With PET-OMat-S (machine-learned potential), we obtain for B₂CoMnNi₂ (Cm) a lowest optical phonon at the zone centre (negative if imaginary) of 86.58 cm⁻¹.
With PW91, we obtain for Al₂BiO₆Ti (R32) a net moment of 0.10 μB/atom.
With r2SCAN+rVV10, we obtain for NiAs-type CrSb (P6₃/mmc) a density of states within about 0.2 eV of the Fermi level of 0.409 states/eV per atom, a spin polarisation near the Fermi level of 35.99 % and a largest spin moment on one atom of 3.080 μB. Measurements on it find an ordered moment of 2.7 μB (B8_1 (NiAs type), for Cr, given as 2S, below Neel point, neutron diffraction).
Calculations on a sheet of MnBi2Te4 (+1.5% biaxial strain in its plane) with WC yield a computed band gap of 0.65 eV.
With GGA-PBE, we obtain for W5Co3Pt2 (P4/mmm) (+1.5% shear strain between [001] and [100]) a mean distance to the nearest neighbour of 2.634 Å, a shortest distance from Co to its first shell of neighbours of 2.590 Å and a longest distance from Co to its first shell of neighbours of 2.699 Å.
With GGA-PBEsol, we obtain for FeNiO₂ (C2/m) ([010] axis strained uniaxially by -0.75%) a net moment of 0.00 μB/atom.
Calculations on GeSi (I4̄m2) with HSE yield a computed smallest direct gap of 1.204 eV.
With MS2, we obtain for O₃PbZr (I4/m) a mean electron mass of 0.41 m_e.
Calculations on H₈Mg₂SnSr (P3̄m1) with GGA-PBE yield a mean electron mass of 0.38 m_e.
With GGA-PBEsol, we obtain for N₃Ti₂Zr (I4/mmm) (+2% (001) biaxial strain) a strain normal to the (001) plane of -0.806 %.
Calculations on Al₃IrRh₂ (C2/m) (-2.4% (001) biaxial strain) with GGA-PBEsol yield a longest distance from Rh to its first shell of neighbours of 2.596 Å and a strain normal to the (001) plane of 1.781 %.
With r²SCAN, we obtain for Fe₂P (Fm3̄m) a computed band gap of 0.00 eV. As measured, Fe2P (P-62m) has a band gap of 0 eV (metallic, no gap).
With r²SCAN, we obtain for CdInO₄Sc (R3m) ([0001] axis strained uniaxially by -1.5%) a mean electron mass of 0.27 m_e.
With r²SCAN, we obtain for B2 PdZn (Pm3̄m) an energy of formation of -0.57 eV/atom.
With HSE06@PBE, we obtain for Cs₂N₂TeZn₃ (P6/mmm) a computed band gap of 0.98 eV.
With GGA-PBEsol, we obtain for TaWCu6 (P-6m2) a lattice constant a of 5.347 Å, a lattice constant c of 4.140 Å, a density of 12.09 g/cm³ and a mean distance to the nearest neighbour of 2.571 Å.
With WC, we obtain for Cd₂S₃SeZn₂ (P3m1) a mean electron mass of 0.11 m_e.
With PET-OMat-S (machine-learned potential), we obtain for SiTa₂Zn (Pmmm) a volume of 15.9 Å³/atom.
With SevenNet-0 (machine-learned potential), we obtain for CuNiSn₂ (P3̄m1) an energy of formation of -0.14 eV/atom.
With rSCAN, we obtain for B₃CoNi₂ (C2/m) a density of states within about 0.4 eV of the Fermi level of 0.343 states/eV per atom.
Calculations on delta2-MoN (-1.6% (101̄0) biaxial strain) with GGA-PBEsol yield a density of states within about 0.2 eV of the Fermi level of 0.451 states/eV per atom, a mean Fermi velocity of 7.175 10⁵ m/s, an energy relative to the unstrained cell of 13.11 meV/atom and a mean in-plane stress, positive in tension of -13.39 GPa.
With GW (G0W0@PBE), we obtain for cubic antiperovskite INa₃O a computed smallest direct gap of 3.205 eV.
With r2SCAN+SOC, we obtain for MoReS3Se (P3m1) (+0.5% biaxial strain in the (0001) plane) a computed band gap of 0.00 eV.
With PW91, we obtain for Cd3ZnS4 (P3m1) a volume of 24.4 Å³/atom.
With GGA-PBEsol, we obtain for ClCsO₃ (Pnma) (+2.4% (001) biaxial strain) a volume of 22.6 Å³/atom. When unstrained ClCsO3 (R3m) is measured, the volume is 19.67 Å³/atom (298 K, diffraction).
Calculations on Al₂Co₃Ni (Amm2) with SevenNet-l3i5 (machine-learned potential) (remark: without LO-TO splitting) yield a top optical phonon of 367 cm-1.
Calculations on In₃Pd₅ (Pbam) (-0.5% (010) biaxial strain) with GGA-PBE yield a volume of 17.2 Å³/atom. In experiments on unstrained In3Pd5 (Pbam), the volume is 16.35 Å³/atom (diffraction).
Calculations on Al3As2Sb (P3m1) with GGA-PBE yield an elastic constant C13 of 30.07 GPa, an elastic constant C33 of 121.7 GPa, an elastic constant C44 of 30.84 GPa, a Poisson's ratio (Hill average) of 0.254, a Vickers hardness (empirical estimate) of 5.283 GPa and a longitudinal speed of sound in a polycrystal of 5.286 km/s.
Calculations on SrCaRu2O6 (I-42m) (+0.5% biaxial strain in the (001) plane) with GGA-PBE yield a net moment of 0.38 μB/atom.
With PET-OMat-S (machine-learned potential), we obtain for NiPtW₂ (Pmmm) (+1.5% (001) biaxial strain) (remark: without LO-TO splitting) a top optical phonon of 221 cm-1.
Calculations on BiC₂Nb (P6₃mc) (external pressure of 2 GPa) with r2SCAN+D3(BJ)-ATM (remark: doubtful) yield a hole mass (harmonic mean over directions) of 0.373 m_e.
With PET-OMat-S (machine-learned potential), we obtain for C15 Cr₂Zr a volume of 15.1 Å³/atom. In experiments on it, the volume is 15.65 Å³/atom (diffraction).